tetragonal BaCuAlSi2 (space group No. 119); r²SCAN; formation enthalpy: -0.32 eV/atom
GaAl2InPAs3 (space group Pm); WC (remark: doubtful: it includes the strain energy of another functional's geometry); mixing enthalpy with respect to Pmm2 GaAl3PAs3 and Pmm2 GaIn3PAs3: 5.656 meV per atom
cubic WMnNiAl (space group No. 216), shear strain of +4.5% between the [001] and [110] directions; PET-OMat-S (machine-learned potential); lowest Γ-point phonon frequency excluding acoustic modes (imaginary reported as negative): 168.7 cm-1
GaAlTeS2 (space group Cmc21); HSE06+D3(BJ); theoretical bandgap energy: 1.53 eV
orthorhombic ordered ScP0.25Sb0.75 (space group No. 65); mBEEF; formation enthalpy: -1.13 eV/atom
cubic BaNbO3; r²SCAN; lowest Γ-point phonon frequency excluding acoustic modes (imaginary reported as negative): 136.1 cm-1
tetragonal CaAl2Ga4 (space group No. 139); r²SCAN; formation enthalpy: -0.15 eV/atom
rhombohedral cadmium(II) selenide (space group No. 160); SevenNet-0+D3(BJ) (machine-learned potential); atomic volume: 28.8 A^3/atom; vs experimental value: CdSe (P63mc): volume 28.05 Å³/atom (diffraction)